Simulation summary

Q: What does r2SCAN+D4 give for C2H7N3O2 (P-1, no. 2)?
A: The atomic volume is 8 A^3/atom.
When it is measured, the volume is 7.98 Å³/atom (293 K, diffraction).

Q: What does r²SCAN give for Lu4AuCu2Ga (R-3m)?
A: The atomic volume is 20 A^3/atom.